Simulation summary

When BaMgOPo (P63mc, hexagonal) is calculated with r²SCAN (remark: without LO-TO splitting), the top zone-centre optical mode is 632 1/cm.
When GaAsO4 (Cmmm) is calculated with HISS, the calculated electronic band gap is 4.4 eV.
When SrCu2P4 (I4/mmm, tetragonal) is calculated with mBEEF (remark: doubtful: it includes the strain energy of another functional's geometry), the E_form is -0.4 eV per atom.
When Cd4Hg2S4TeSe (P1, triclinic) (+4.5% isotropic strain within the (001) plane) is calculated with PBEsol0, the calculated electronic band gap is 1.4 eV.
When CaBr2Cl2 (P-1, triclinic) is calculated with GGA-PBEsol, the longitudinal sound velocity vl (polycrystalline) is 2.561 km s⁻¹, the vt (polycrystal) is 1.361 km s⁻¹ and the Debye temperature from elastic constants is 147.8 K.
We ran GGA-PBEsol on dolomite-type BaB2SnO6 (-1% isotropic strain within the (0001) plane) (remark: without LO-TO splitting) and found that its top zone-centre optical mode is 1232 1/cm.
We ran r²SCAN on CaZn7O8 (P3m1, trigonal) ((10-10)-plane biaxial strain: +2.25%, cell clamped out of plane) (remark: without LO-TO splitting) and found that its top zone-centre optical mode is 529 1/cm.
We ran r²SCAN+rVV10 on Pt2Si (Fm-3m, cubic) and found that its V/N is 15 Å³ per atom. In the lab, Pt2Si (I4/mmm) shows a volume of 15.49 Å³/atom (diffraction).
When C2H6Zn (P21/c, monoclinic) (under 1 GPa pressure) is calculated with PET-OMat-S+D3(BJ) (machine-learned potential), the V/N is 9 Å³ per atom.
We ran rVV10 on InGaSeTe (P1) and found that its V/N is 30 Å³ per atom.
When RaIn2Br6 (R3) is calculated with rVV10, the bulk modulus is 10 GPa.
When Cu2HgPbTe4 (I-42m, tetragonal) is calculated with PBEsol+D3(BJ) (remark: doubtful: it includes the strain energy of another functional's geometry), the E_form is 0.0 eV per atom.
We ran HISS on PbCdSn2Se4 (P2/m, monoclinic) (-0.8% isotropic strain within the (001) plane) and found that its V/N is 26 Å³ per atom.
When Ga (Cmcm, orthorhombic) is calculated with r²SCAN, the lattice parameter a is 2.741 Å, the unit-cell edge length b is 7.880 Å, the unit-cell parameter c is 3.365 Å, the ρ_calc is 6.370 g/cm^3 and the average nearest-neighbor distance is 2.700 Å. In the lab, it shows a = 2.9, b = 8.13, c = 3.17 Å (257 K, diffraction, on the paper's own axes). In the lab, Ga (face-centred orthorhombic, Cmce) shows a density of 5.91 g/cm³ (293 K).
We ran LDA on CaAl2Se3S (Ccc2, orthorhombic) (remark: doubtful: it includes the strain energy of another functional's geometry) and found that its E_form is -1.3 eV per atom.
We ran r²SCAN on Ti3MoCuNi (I4/mmm) and found that its DOS within ~0.4 eV of EF is 1.045 states/eV per atom and its highest zone-center phonon frequency of the computed cell is 290.5 1/cm.
We ran HSE on TiNiRu5 (P4/mmm) and found that its V/N is 14 Å³ per atom.
We ran PBEsol+DMFT on Y2HfTiN2O4 (C2) and found that its largest paramagnetic-state d-shell local moment at long times is 0.000 Bohr magnetons and its highest instantaneous on-site magnetic moment of the d electrons is 1.262 Bohr magnetons.
When greenockite (CdS) (under uniaxial strain of -2.25% in the [1-100] direction) is calculated with PET-OMAD-S (machine-learned potential), the lowest zone-center optical phonon frequency (negative if imaginary) is 40.80 1/cm.
When NaLiAu2Pb2Te4 (P2, monoclinic) (under uniaxial strain of -2% in the [100] direction) is calculated with r²SCAN, the lowest zone-center optical phonon frequency (negative if imaginary) is 18.49 1/cm.
We ran GGA-PBEsol on Na2HgSiSe4 (I-42m) and found that its highest zone-center phonon frequency of the computed cell is 428.4 1/cm.
When LaCN2Cl (P21/m, monoclinic) is calculated with GGA-PBEsol, the low-frequency dielectric constant is 14.
When V3CN2 (Amm2, orthorhombic) is calculated with GGA-PBEsol, the DOS within ~0.2 eV of EF is 0.288 states/eV per atom, the VRH shear modulus G is 158.9 GPa, the aggregate Young's modulus Y (VRH) is 404.6 GPa, the polarization-averaged intraband plasma energy is 3.343 eV, the ρ0λ averaged over transport directions is 16.92 10⁻¹⁶ Ω m² and the ν (Hill average) is 0.273.
We ran GGA-PBEsol on Ra2LaRuO6 (Fm-3m, cubic) (remark: not the ground state) and found that its VRH shear modulus G is 56.80 GPa, its aggregate Young's modulus Y (VRH) is 149.3 GPa, its c11 is 257.9 GPa, its c12 is 72.17 GPa, its c44 is 40.41 GPa and its ν (Hill average) is 0.314.